Task: estimate the r2SCAN+rVV10 result for a Re_Mg center in Mg2SiO4 (Fd-3m) (site fraction 1/8).
Answer: calculated widest gap near the Fermi level 2.450 eV and calculated gap between filled and empty levels 0.559 eV
In the lab, undoped Mg2SiO4 (forsterite, Pnma) shows an optical gap of 7.5 eV (single crystal, onset of absorption, possibly excitonic, band gap may be higher, optical transmission).

Q: What does B3PW91 give for ilmenite-type CuVO3 (R-3)?
A: The calculated widest gap near the Fermi level is 1.827 eV and the calculated gap between filled and empty levels is 1.827 eV.

Task: estimate the DD-r2SCANH result for a Cr_Ag center in alpha-AlAgO2 (x_Cr = 25%).
Answer: calculated widest gap near the Fermi level 1.105 eV, calculated gap between filled and empty levels 1.105 eV, net spin moment of the cell 5 μB and largest spin moment on one atom 3.542 μB
Measurements on undoped AlAgO2 (R-3m) find an optical gap of 3.6 eV (powder, diffuse reflectance).

Q: What does PBEsol0 give for a S_O center (3-fold site) in V2Mg3O8 (R-3m) (site fraction 1/32)?
A: The calculated widest gap near the Fermi level is 4.246 eV and the calculated gap between filled and empty levels is 4.246 eV.
Experiment gives undoped V2Mg3O8 (Cmce) an optical gap of 3.85 eV (fundamental absorption boundary, optical absorption).

Q: What does DSH give for P substituting for O in AgBO2 (I-42d) (1 in 16) (remark: doubtful: the moment doesn't fit the electron count, so bands are partly filled on this k-mesh)?
A: The calculated widest gap near the Fermi level is 1.607 eV, the calculated gap between filled and empty levels is 0.000 eV, the net spin moment of the cell is 0.500 μB and the largest spin moment on one atom is 0.116 μB.

Q: What does HSE06 hybrid DFT give for CuPtPS2 (Cmc21)?
A: The calculated widest gap near the Fermi level is 0.706 eV and the calculated gap between filled and empty levels is 0.706 eV.

Task: estimate the GGA-PBEsol result for Mn substituting for Zn (site 3 of 3) in 6H-ZnS (P63mc) (1 in 18).
Answer: calculated widest gap near the Fermi level 1.493 eV and calculated gap between filled and empty levels 1.493 eV
Experiment gives undoped ZnS (6H, P63mc) a band gap of 3.84 eV.

Q: What does HSE06 hybrid DFT give for a Bi_Te center (site 2 of 2) in Cd4STe3 (Pmm2) (site fraction 1/12)?
A: The calculated widest gap near the Fermi level is 0.869 eV and the calculated gap between filled and empty levels is 0.000 eV.

Task: estimate the r2SCAN0 result for Al3In3N5P (Cm).
Answer: calculated widest gap near the Fermi level 1.043 eV and calculated gap between filled and empty levels 1.043 eV

Task: estimate the HSE06 hybrid DFT result for a neutral Te_i center in Zn3Cd5Se6Te2 (R3m) (supercell of 48 atoms).
Answer: calculated widest gap near the Fermi level 0.751 eV and calculated gap between filled and empty levels 0.751 eV

Task: estimate the HSE06 hybrid DFT result for a neutral V_Te center in Pb4S3Te (Amm2) (supercell of 32 atoms).
Answer: calculated widest gap near the Fermi level 0.256 eV and calculated gap between filled and empty levels 0.256 eV

Q: What does HSE06 hybrid DFT give for ZnGaInO4 (R3m)?
A: The calculated widest gap near the Fermi level is 2.998 eV and the calculated gap between filled and empty levels is 2.998 eV.
Experiment gives ZnGaInO4 (R-3m) a band gap of 3.27 eV (powder, optical gap).

Task: estimate the evGW0@r2SCAN result for a neutral V_P center (site 1 of 2) in Al5P3As2 (C2) (supercell of 30 atoms) (remark: doubtful).
Answer: calculated widest gap near the Fermi level 0.996 eV

Task: estimate the HSEsol result for GaHg2CuSe4 (I-42m).
Answer: calculated widest gap near the Fermi level 0.367 eV and calculated gap between filled and empty levels 0.367 eV

Task: estimate the HSE06 hybrid DFT result for a neutral V_Cd center (site 1 of 2) in Zn4Cd2MgS7 (Cm) (supercell of 28 atoms) (remark: doubtful: the moment doesn't fit the electron count, so bands are partly filled on this k-mesh).
Answer: calculated widest gap near the Fermi level 2.377 eV, calculated gap between filled and empty levels 0.000 eV, net spin moment of the cell 1.501 μB and largest spin moment on one atom 0.397 μB

Task: estimate the r2SCANh result for a neutral S_Te center (next to 3 Hg and 1 Zn) in Zn2HgSTe2 (P3m1) (supercell of 24 atoms).
Answer: calculated widest gap near the Fermi level 0.723 eV and calculated gap between filled and empty levels 0.723 eV

Q: What does r2SCAN50 give for a neutral Ag_As center (site 1 of 2) in AgBa8As5 (I-4) (supercell of 28 atoms) (remark: doubtful)?
A: The calculated widest gap near the Fermi level is 1.676 eV, the calculated gap between filled and empty levels is 1.676 eV and the net spin moment of the cell is 2 μB.

Task: estimate the DD-RSH-CAM result for SnBa5S6 (C2/m).
Answer: calculated widest gap near the Fermi level 3.060 eV and calculated gap between filled and empty levels 3.060 eV

Q: What does RS-DDH give for TlKSe2 (I4/mcm)?
A: The calculated widest gap near the Fermi level is 2.041 eV and the calculated gap between filled and empty levels is 2.041 eV.

Q: What does GGA-PBEsol give for Cu substituting for Cd (site 2 of 2) in Cd2Zn3Se5 (R3m) (1 in 6)?
A: The calculated widest gap near the Fermi level is 0.576 eV and the calculated gap between filled and empty levels is 0.000 eV.

Q: What does HSE06 hybrid DFT give for BGe11N16 (P1) (remark: doubtful: a hybrid seldom loses a moment, so this one has probably kept a false state from its start)?
A: The calculated widest gap near the Fermi level is 3.098 eV, the calculated gap between filled and empty levels is 0.000 eV and the largest spin moment on one atom is 0.217 μB.

Task: estimate the HSE06 hybrid DFT result for a Pb_Al center (4-fold site) in Al2Ca2O5 (Fmmm) (site fraction 1/8).
Answer: calculated widest gap near the Fermi level 2.902 eV, calculated gap between filled and empty levels 1.419 eV, net spin moment of the cell 1 μB and largest spin moment on one atom 0.228 μB

Task: estimate the HSE06 hybrid DFT result for Sb substituting for Sn (site 2 of 2) in Sn3GeO8 (C222) (1 in 9).
Answer: calculated widest gap near the Fermi level 2.734 eV and calculated gap between filled and empty levels 0.000 eV

Q: What does HSE06 hybrid DFT give for a Sn_Al center in AlTlCu2Se4 (I-4) (site fraction 1/4)?
A: The calculated widest gap near the Fermi level is 0.365 eV and the calculated gap between filled and empty levels is 0.000 eV.

Task: estimate the GGA-PBEsol result for KP2BiS6 (P21).
Answer: calculated widest gap near the Fermi level 2.225 eV and calculated gap between filled and empty levels 2.225 eV
In the lab, KP2BiS6 (P21) shows an optical gap of 2.3 eV (give or take 0.1, at room temperature, by diffuse reflectance, on a powder).

Task: estimate the DFT-LDA result for Zn3Rb6PTe5 (P1) (middle dopant–dopant configuration).
Answer: calculated widest gap near the Fermi level 1.216 eV and calculated gap between filled and empty levels 0.216 eV

Task: estimate the HSE06 hybrid DFT result for Ta substituting for Ti (10-fold site) in Ti2PtNiSi2 (R3m) (1 in 8).
Answer: calculated widest gap near the Fermi level 1.150 eV and calculated gap between filled and empty levels 0.000 eV

Q: What does evGW@r2SCAN give for GeSi11 (R3)?
A: The calculated widest gap near the Fermi level is 0.995 eV and the calculated gap between filled and empty levels is 0.995 eV.

Task: estimate the HSE06 hybrid DFT result for a Bi_Te center (next to 6 Li and 3 Na) in LiNaTe (P-62m) (x_Bi = 16.7%).
Answer: calculated widest gap near the Fermi level 2.487 eV and calculated gap between filled and empty levels 0.000 eV

Q: What does r2SCAN meta-GGA give for a neutral V_Zn center (site 4 of 8) in Zn2STe (P3m1) (supercell of 48 atoms)?
A: The calculated widest gap near the Fermi level is 0.949 eV and the calculated gap between filled and empty levels is 0.000 eV.
In experiments on undoped ZnS0.5Te0.5 (alloy), the band gap is 2.36 eV.

Task: estimate the r2SCAN+D3(BJ) result for a Cl_Br center in a sheet of Sr2SeBr2 (site fraction 1/14).
Answer: calculated widest gap near the Fermi level 3.956 eV and calculated gap between filled and empty levels 3.956 eV

Task: estimate the DD-RSH-CAM result for NiNa4TeO6 (P-1).
Answer: calculated widest gap near the Fermi level 5.984 eV, calculated gap between filled and empty levels 5.984 eV and largest spin moment on one atom 1.826 μB